Computed values

Crystal	Space group	System	Theory	Remark	Calculated bandgap energy [eV]	experiment
β-HgS	-	-	HSE06+D3	-	0.43	HgS (F-43m): optical gap = 0.54 eV (film, absorption edge from transmission and reflection)
orthorhombic Pb2Sb2O7	Ima2	-	HSE06 hybrid DFT	-	3.23	-
Sr2TaN3	C2/c	start: r²SCAN	GW (G0W0 from r2SCAN)	-	3.80	-
Ca2Bi2Se5	P-3m1	-	HSE06 hybrid DFT	-	1.62	-
2H-LiNbSe2	P63/mmc	-	HSE06 with spin-orbit coupling	-	1.00	-
CuSbTe2	Pnma	-	HSE06 hybrid DFT	-	0.76	-
Hg7Cd4PdTe8S4	P1	-	r2SCAN+rVV10	-	0.00	-
RbTlS4	P1	-	HSE06 hybrid DFT	-	2.47	-
AgCd2GaSe4	Cm	-	evGW0	-	0.63	AgCd2GaSe4 (phase not stated): band gap = 1.7 eV (293 K, approximate value)
ilmenite-type CuVO3	R-3	-	HSE06 hybrid DFT	-	1.43	-
La8V7TcO32	P1	-	HSE06 hybrid DFT	-	2.99	-
Tm5In3	P63/mcm	-	r2SCAN meta-GGA	4f levels left out	0.00	-
RhIn31Sb32	P-43m	-	HSE06 hybrid DFT	-	0.00	-
Li2CaGeO4	I-42m	-	HSE06 hybrid DFT	-	6.18	-
Y3GaO6	R-3	-	HSE06 hybrid DFT	-	5.90	Y3GaO6 (Cmc21): band gap = 5.49 eV (powder, UV-visible absorption)
Ca2V2O7	C2/m	-	HSE06 hybrid DFT	-	4.78	Ca2V2O7 (P-1): band gap = 2.67 eV (powder, UV-visible absorption edge)